First-principles data

[SOGGA11] O6 Sn1 Sr2 Zr1 (space group C2/m, monoclinic): volume = 14.0 Å³/atom
[PBEsol] ZrNbC2 (space group P-6m2), at 5 GPa: volume = 11.6 Å³/atom
[LDA] AgCN (space group R3m), -1% biaxial strain in the (11-20) plane (remark: doubtful: it relaxed to a cell whose proportions differ from the given one's by over 8%): volume = 15.9 Å³/atom
[PET-OMat-S (machine-learned potential)] Pd4Pt3 (space group Imm2): volume = 15.4 Å³/atom
[r2SCAN] O12 Re1 W3 (space group I4mm, tetragonal): volume = 13.8 Å³/atom
[PET-OMat-S (machine-learned potential)] InCrO2 (space group C2/m), +1.5% biaxial strain in the (010) plane: volume = 13.7 Å³/atom
[r2SCAN] BaCaSnBiO6 (space group F-43m): volume = 15.0 Å³/atom
[MACE-MPA-0 (machine-learned potential)] Cu3 O5 Sr2 (space group Cmmm, orthorhombic), ε_biax = -1% in the (010) plane: volume = 13.4 Å³/atom
[LDA] Cl4 H2 Sn2 (space group P21/c, monoclinic), pressure: 0.5 GPa: volume = 21.5 Å³/atom
[r2SCAN] Ag1 Mo1 Pd4 (space group Pmmm, orthorhombic): volume = 15.3 Å³/atom
[PBEsol] F6 Mo1 Tl1 (space group Fm-3m, cubic): volume = 25.1 Å³/atom
[PET-MAD-S 1.6 (machine-learned potential)] Br2 Cl2 Mg1 Tl2 (space group I4/mmm, tetragonal): volume = 29.5 Å³/atom
[PET-OMat-S (machine-learned potential)] Ag2 Cd1 S3 Si1 Te1 (space group Cm, monoclinic): volume = 24.8 Å³/atom
[HSE06] rocksalt CaO (space group Fm-3m, cubic), uniaxially strained by +1.2% along [110]: volume = 13.9 Å³/atom; vs measured: unstrained CaO (Fm-3m): volume 13.92 Å³/atom (298 K, diffraction)
[PET-MAD-S 1.6 (machine-learned potential)] In1 La1 Li1 (space group P63/mmc, hexagonal): volume = 26.2 Å³/atom
[r²SCAN+D3(BJ)-ATM] C4H12F4O2S2Sn2 (space group P-1, triclinic): volume = 11.6 Å³/atom; vs measured: volume 11.90 Å³/atom (100 K, diffraction)
[SG4] Ag1 Au4 Pd1 Sn2 (space group Pmm2, orthorhombic): volume = 17.9 Å³/atom
[PBEsol] Se4 Sn1 Ta2 (space group Imm2, orthorhombic): volume = 22.8 Å³/atom
[rev-vdW-DF2] B2 F2 O3 Sr1 (space group P31m, trigonal): volume = 9.9 Å³/atom
[rigid-ion Morse (force field)] O9 Sc4 Sr3 (space group R3, rhombohedral) (remark: doubtful): volume = 13.9 Å³/atom
[MS0] anti-CdI2-type Ti2O: volume = 12.2 Å³/atom
[r2SCAN] Ga5N2PAs2 (space group R3m), -1.6% biaxial strain in the (0001) plane: volume = 17.1 Å³/atom
[HSE06] LaSn (space group Pm-3m): volume = 31.1 Å³/atom
[r2SCAN] N3 O1 Ta1 Y2 (space group Immm, orthorhombic): volume = 13.6 Å³/atom